RPBE predicts that the (110) surface of CsCl-type SiRu [Pm-3m] (10.3 Å film) has an electronic DOS in a window of about ±0.2 eV centered on the Fermi energy of 0.352 states/eV per atom. SevenNet-0 (machine-learned potential) predicts that a neutral silicon-on-magnesium antisite defect in trigonal MgSiN2 [P3m1] (relative to the pure elements, supercell of 36 atoms) has an E_f of -0.13 eV. DFT-LDA predicts that the tetragonal Zr3Ga2(100) surface [P4/mbm] (14.5 Å thin film) has a work function Φ of 3.90 eV. GGA-PBE gives the orthorhombic TiSi2(010) surface [Immm] (15.4 Å thin film) a total DOS at the Fermi energy of 0.575 states/eV per atom. DFT-LDA gives the (110) surface of Nb2WMo2 [C2/m] (8.5 Å film) a surface energy per unit area of 3.39 J/m^2. r2SCAN meta-GGA predicts that the ThCr2Si2-type BaRu2As2(101) surface [I4/mmm] (11.8 Å thin film) has a computed band-gap energy of 0.00 eV. In experiments on bulk BaRu2As2 (I4/mmm), the band gap is 0 eV (a metal, no gap). GGA-PBEsol predicts that the hexagonal Cs2TiPCl(11-20) surface [P-6m2] (4.3 Å thin film) has an ionization potential (IP) of 2.55 eV. HSEsol predicts that Ga3ScAl2N6 [P31m] has a computed E_g (direct) of 4.051 eV. GGA-PBEsol predicts that tungsten incorporated on the niobium sublattice in A15 Nb3Ir (site fraction 1/24) has an electronic DOS in a window of about ±0.4 eV centered on the Fermi energy of 0.773 states/eV per atom. DFT-LDA gives the rhombohedral InAlN2(11-20) surface [R3m] (8.3 Å thin film) (remark: doubtful: it includes the strain energy of another functional's geometry) a surface energy per unit area of 1.80 J/m^2. r2SCAN+rVV10 gives a two-dimensional structure of rucklidgeite (PbBi2Te4) (2 layers thick) an ionization potential (IP) of 5.27 eV. GGA-PBEsol predicts that monoclinic Si5C3SnGe [Cm] has an average volume per atom of 14.8 Å^3/atom. DFT-LDA gives rhombohedral Zn2SSe [R3m] a computed E_g (direct) of 1.391 eV. rev-vdW-DF2 predicts that α-GeSe [Pnma] has an average volume per atom of 23.6 Å^3/atom. When it is measured, the volume is 22.57 Å³/atom (diffraction). DFT-LDA predicts that the (110) surface of rock-salt ScN [Fm-3m] (6.4 Å film) has an electron affinity χ of 2.99 eV. GGA-PBEsol gives tungsten incorporated on the titanium sublattice in hexagonal TiAl [P-6m2] (site fraction 1/18) a ΔE_sub of 0.17 eV. r2SCAN meta-GGA predicts that hydrogen incorporated on the oxygen sublattice (next to 4 Co) in orthorhombic CaCo2O4 [Cmcm] (site fraction 1/24) (remark: doubtful: it includes the strain energy of another functional's geometry) has a ΔE_sub of 3.52 eV. GGA-PBE predicts that a neutral lithium monovacancy (next to 4 Ga and 4 Li) in cubic Li2RhGa [F-43m] (supercell of 32 atoms) has an electronic DOS in a window of about ±0.4 eV centered on the Fermi energy of 0.332 states/eV per atom. HSE06@PBE gives the rock-salt MgO(110) surface (14.9 Å thin film) an ionization potential (IP) of 5.98 eV. Experimentally, MgO (Fm-3m) has an ionisation energy of 6.7 eV (MIES). LAK gives a two-dimensional structure of Hf2SnS3Se3 (remark: doubtful: it includes the strain energy of another functional's geometry) a mixing enthalpy ΔH_mix with respect to SnSSe and HfSSe in the same 2D structure of 51.32 meV per atom. rev-vdW-DF2 gives a two-dimensional structure of tetragonal Fe2SSe [P4mm] (3 layers thick) (remark: doubtful) an electronic DOS in a window of about ±0.2 eV centered on the Fermi energy of 0.621 states/eV per atom. GGA-PBEsol gives hexagonal Nb3CN2 [P-6m2] a lattice parameter a of 2.964 Å and a c of 8.541 Å. PET-OMat-S (machine-learned potential) gives cubic Cd4Se3S [P-43m] an average volume per atom of 28.9 Å^3/atom. PBE+D3(BJ) gives a neutral lanthanum monovacancy in tetragonal LaBiAl2O6 [I-42m] (relative to the pure elements, supercell of 40 atoms) (remark: doubtful: it includes the strain energy of another functional's geometry) an E_f of 13.56 eV. GGA-PBEsol gives tetragonal CsPbBr2Cl [P4/mmm] a shear sound speed (polycrystalline) of 1.414 km/s and a Debye temperature from elastic wave velocities of 139.1 K. GGA-PBEsol predicts that arsenic incorporated on the indium sublattice (next to 6 Te) in rhombohedral In4Te3 [R-3m] (site fraction 1/16) has an electronic DOS in a window of about ±0.4 eV centered on the Fermi energy of 0.402 states/eV per atom. GGA-PBEsol gives the C14 HfAl2(10-10) surface [P63/mmc] (4.5 Å thin film) (remark: doubtful: it includes the strain energy of another functional's geometry) a surface energy per unit area of 1.83 J/m^2. r2SCAN meta-GGA predicts that the (11-20) surface of Al2NP [R3m] (6.9 Å film) has an ionization potential (IP) of 5.46 eV. MACE-MPA-0 (machine-learned potential) gives the (110) surface of BaFe2S3 [Cmcm] (13.2 Å film) a surface energy per unit area of 0.31 J/m^2. r2SCAN+D3(BJ)-ATM gives a neutral S vacancy (site 1 of 4) in Mo3ReS8 [Pmm2] (24-atom cell, from the pure elements) an E_f of 3.27 eV. PBE+D3(BJ) gives a neutral selenium monovacancy in monoclinic HfSnS2Se2 [P2/m] (biaxially strained by +0.5% in the (100) plane, cell of 24 atoms) an average outward relaxation of the first-neighbor shell around the defect of 0.156 Å and a max. displacement of host atoms of 0.401 Å. GGA-PBEsol predicts that the (010) surface of MnP-type PdGe [Pnma] (7.1 Å film) has an electronic DOS in a window of about ±0.4 eV centered on the Fermi energy of 0.427 states/eV per atom.